Simulation summary

Li2RhSb (F-43m, #216) | SCAN | density of states within about 0.2 eV of the Fermi energy: 0.433 states/eV per atom | average band velocity magnitude at E_F: 7.245 10⁵ m/s
ScAgCd2 (Fm-3m), on the lattice of ScAgZn2 | HSE03 | density of states within about 0.2 eV of the Fermi energy: 0.318 states/eV per atom | average band velocity magnitude at E_F: 6.927 10⁵ m/s
MoCuAl2 (P4/mmm) | SCAN | density of states within about 0.2 eV of the Fermi energy: 0.371 states/eV per atom | average band velocity magnitude at E_F: 4.914 10⁵ m/s | DOS spin polarization near E_F: 39.76 % | largest on-site spin moment: 0.497 Bohr magnetons
MgZr4Ag (P4/mmm) | r2SCAN meta-GGA | density of states within about 0.2 eV of the Fermi energy: 0.831 states/eV per atom | orientationally averaged unscreened plasma frequency: 3.333 eV | intraband plasma frequency ω_p (E ∥ ab): 3.223 eV | intraband plasma frequency ω_p (E ∥ c): 3.541 eV | product of resistivity and electron mean free path, averaged over directions: 18.49 10⁻¹⁶ Ω m² | basal-plane ρλ: 18.78 10⁻¹⁶ Ω m²
Ti2RuZn (P4/mmm, #123), -1% uniaxial strain along [001] | HSE06 hybrid DFT | density of states within about 0.2 eV of the Fermi energy: 0.246 states/eV per atom | average band velocity magnitude at E_F: 3.513 10⁵ m/s | energy relative to the unstrained structure: 0.694 meV/atom | stress along the uniaxial loading direction (positive for tension): -1.512 GPa
GaZn5 (P-6m2, #187) | DFT-LDA | density of states within about 0.2 eV of the Fermi energy: 0.227 states/eV per atom
LaPdSi (P-6m2, #187), +2.4% uniaxial strain along [1-100], other dimensions held | r2SCAN meta-GGA | density of states within about 0.2 eV of the Fermi energy: 0.721 states/eV per atom | average band velocity magnitude at E_F: 3.952 10⁵ m/s | energy relative to the unstrained structure: 6.008 meV/atom | stress along the uniaxial loading direction (positive for tension): 3.400 GPa
Mg2Pd2Al (Immm, #71), +1% uniaxial strain along [001] | LAK | density of states within about 0.2 eV of the Fermi energy: 0.360 states/eV per atom
BaCu2 (P6/mmm), on the lattice of BaAu2 | r2SCAN+SOC | density of states within about 0.2 eV of the Fermi energy: 0.378 states/eV per atom | average band velocity magnitude at E_F: 5.531 10⁵ m/s
W2TiC3 (I4/mmm, #139) | DFT-LDA | density of states within about 0.2 eV of the Fermi energy: 0.401 states/eV per atom
Zr2TiRh (P4/mmm, #123) | AM05 | density of states within about 0.2 eV of the Fermi energy: 1.315 states/eV per atom | average band velocity magnitude at E_F: 2.649 10⁵ m/s
FeTaF6 (Fm-3m, #225) | HLE17 | density of states within about 0.2 eV of the Fermi energy: 0.753 states/eV per atom | DOS spin polarization near E_F: -100 % | largest on-site spin moment: 3.581 Bohr magnetons
MnGa2 (P4/mmm) | r2SCAN meta-GGA | density of states within about 0.2 eV of the Fermi energy: 0.399 states/eV per atom | average band velocity magnitude at E_F: 6.112 10⁵ m/s | DOS spin polarization near E_F: -11.22 % | largest on-site spin moment: 2.516 Bohr magnetons
Sn2BiSbSe5 (R3m, #160) | DFT-LDA | density of states within about 0.2 eV of the Fermi energy: 0.118 states/eV per atom
Zr6Si2Al (P-62m, #189), on the lattice of Zr6Ga2Al | r2SCAN meta-GGA | density of states within about 0.2 eV of the Fermi energy: 0.951 states/eV per atom
La2Au3Zn (Pmm2, #25) | vdW-DF-C09 | density of states within about 0.2 eV of the Fermi energy: 0.738 states/eV per atom
D022 MoNi3 | LDA+SOC | density of states within about 0.2 eV of the Fermi energy: 0.759 states/eV per atom
Sc3Ni2Ga (P4/mmm, #123) | HISS | density of states within about 0.2 eV of the Fermi energy: 0.408 states/eV per atom
NaZr2BiTe2 (R-3m, #166) | TPSS | density of states within about 0.2 eV of the Fermi energy: 0.410 states/eV per atom
Li6InSn (P-6m2), on the lattice of Mg6InSn | HSE06 hybrid DFT | density of states within about 0.2 eV of the Fermi energy: 0.405 states/eV per atom
Heusler ScCo2Sn, at 20 GPa | HISS | density of states within about 0.2 eV of the Fermi energy: 0.497 states/eV per atom | DOS spin polarization near E_F: -60.47 % | largest on-site spin moment: 1.668 Bohr magnetons [experiment: ScCo2Sn (Fm-3m) at ambient pressure: ordered moment 0.55 μB (for Co, magnetization at 5 K)]
NiAg5 (Cmmm, #65) | r2SCAN+SOC | density of states within about 0.2 eV of the Fermi energy: 0.363 states/eV per atom
HfZrCo2Zn (Imm2, #44), +2.25% uniaxial strain along [010] | DFT-LDA | density of states within about 0.2 eV of the Fermi energy: 0.911 states/eV per atom
Ti7Ge (Pm-3, #200) | DFT-LDA | density of states within about 0.2 eV of the Fermi energy: 1.701 states/eV per atom